Calculated properties

FePt3Ni12 [P4/mmm] (at 8 GPa) was studied in EAM (force field), where its atomic volume equals 11 A^3/atom. monoclinic Cu3AgZn [C2/c] was studied in r²SCAN, where its calculated E_gap equals 0.0 eV. triclinic C10H20MgO12 [P-1] (pressure: 0.5 GPa) was studied in rVV10 (remark: without LO-TO splitting), where its maximum zone-center phonon frequency (no LO-TO splitting) equals 3435 cm⁻¹. Within HSE, triclinic ZnGa2S2TeSe [P1] (+0.8% uniaxial strain parallel to [001]) is found to have a distance from Ga to its farthest first-shell neighbor of 2.602 Å and an average transverse strain of -0.236 %. Within optB86b-vdW, Ag4PbGeS6 [Cm] (at 8 GPa) is found to have an average DOS within approximately ±0.4 eV of the Fermi level of 0.260 states/eV per atom. tetragonal Al2Ge2O7 [P4_32_12] was studied in GGA-PBEsol, where its atomic volume equals 11 A^3/atom. Measurements on Al2Ge2O7 (C2/c) find a volume of 11.39 Å³/atom (diffraction). Within r²SCAN, tetragonal Pb2FeTaO6 (lead iron tantalate) [P4/mmm] (remark: not the ground state) is found to have an atomic volume of 13 A^3/atom. Within HSE, monoclinic Zr2Fe2Cu [C2/c] is found to have an average DOS within approximately ±0.2 eV of the Fermi level of 0.508 states/eV per atom. Within r²SCAN, trigonal Ca2HgO3 [P-3m1] is found to have an atomic volume of 14 A^3/atom. Within rVV10, rhombohedral NbSeSH [R3m] (-3% uniaxial strain parallel to [11-20]) is found to have a hole effective mass (harmonic mean over directions) of 0.814 m_0, a strain energy Es of 8.865 meV/atom and a uniaxial normal stress (compression negative) of -5.960 GPa. Within r2SCAN+rVV10, hexagonal HfCuGe [P6_3/mmc] is found to have a formation energy from the elements of -0.5 eV/atom. orthorhombic WPdSi [Pnma] was studied in MACE-MPA-0 (machine-learned potential) (remark: doubtful: it relaxed to a cell whose proportions differ from the given one's by over 8%; without LO-TO splitting), where its maximum zone-center phonon frequency (no LO-TO splitting) equals 378 cm⁻¹. orthorhombic SnZrO3 [Amm2] was studied in vdW-DF, where its average electron effective mass equals 0.40 m_0. Within r2SCAN+D3(BJ), C2H6Cd [P21/c] (at 0.5 GPa) is found to have an atomic volume of 10 A^3/atom. Experiment gives C2H6Cd (P21/c) at ambient pressure a volume of 11.16 Å³/atom (150 K, diffraction). Within MACE-MPA-0 (machine-learned potential), orthorhombic Pt5Zn3 [Cmmm] (-1% uniaxial strain parallel to [001]) is found to have an atomic volume of 15 A^3/atom. monoclinic Sr2AgSn [P2_1/m] was studied in GGA-PBEsol, where its compression modulus equals 32 GPa.